{"formula": "Na2 Sb1 Sc1 Te4", "sg": "#10", "xc": "GGA-PBEsol", "remark": "without LO-TO splitting", "highest zone-center phonon frequency [cm-1]": 217}
{"formula": "Rh4Bi4Se3S", "sg": "R3", "case": "+1.6% uniaxial strain along [11-20]", "xc": "optB88-vdW", "calculated smallest direct gap [eV]": 0.676}
{"formula": "Sr2CaSnSe4", "sg": "P2/m", "xc": "GGA-PBEsol", "static dielectric constant": 19.9}
{"formula": "Au1 Cu1 Hf1 Ni1", "sg": "#47", "xc": "GGA-PBEsol", "lowest optical phonon at the zone centre (negative if imaginary) [cm⁻¹]": 47.93}
{"formula": "η-AuSn4", "sg": "#68", "case": "+1.6% biaxial strain in the (001) plane, other dimensions held", "xc": "r²SCAN", "remark": "without LO-TO splitting", "highest zone-center phonon frequency [cm-1]": 125}
{"formula": "Sb1 Si1 Ti1", "sg": "#129", "xc": "GGA-PBEsol", "formation energy [eV/atom]": -0.57}
{"formula": "Br5 Cs2 Mo1 O1", "sg": "#107", "case": "-1.5% biaxial strain in the (001) plane", "xc": "PBEsol+U", "largest spin moment on one atom [μB]": 0.961}
{"formula": "carbon", "sg": "#227", "case": "+2.4% uniaxial strain along [111], other dimensions held", "xc": "GGA-PBEsol", "lowest optical phonon at the zone centre (negative if imaginary) [cm⁻¹]": 1233, "mean electronic relative permittivity": 5.848, "long-wavelength refractive index (mean over directions)": 2.418, "birefringence (extraordinary less ordinary index)": 0.063, "lab value": "unstrained C (Fd-3m): refractive index = 2.4173 (at 589.3 nm); unstrained C (diamond, Fd-3m): electronic permittivity = 5.9; unstrained C (graphite, P63/mmc): size of the birefringence = 0.5 (single crystal)"}
{"formula": "Al1 Bi4 In3", "sg": "#160", "xc": "optB88-vdW", "volume [Å³/atom]": 39.1}
{"formula": "C1 N2 Ta2 Zr1", "sg": "#107", "xc": "HSE", "remark": "doubtful: it includes the strain energy of another functional's geometry", "formation energy [eV/atom]": -1.16}
{"formula": "Co1 Ge1 La2", "sg": "#160", "case": "on the lattice of La2CoSi", "xc": "AM05", "calculated band gap [eV]": 0.00}
{"formula": "Ag1 Au2 Zn1", "sg": "#123", "xc": "r²SCAN", "volume [Å³/atom]": 16.5}
{"formula": "B4PAs2Sb", "sg": "R3m", "case": "-0.5% biaxial strain in the (11-20) plane", "xc": "GGA-PBEsol", "energy relative to the unstrained cell [meV/atom]": 0.758, "mean in-plane stress, positive in tension [GPa]": -1.739}
{"formula": "As2 Be1 Cs4", "sg": "#166", "xc": "r²SCAN", "remark": "without LO-TO splitting", "highest zone-center phonon frequency [cm-1]": 778}
{"formula": "Ca1 Se2 Sn1", "sg": "#166", "xc": "r²SCAN", "calculated smallest direct gap [eV]": 1.265}
{"formula": "Be1 Hg1 Mg1 S3", "sg": "#44", "case": "-3% biaxial strain in the (001) plane", "xc": "r2SCAN+rVV10", "calculated smallest direct gap [eV]": 1.930}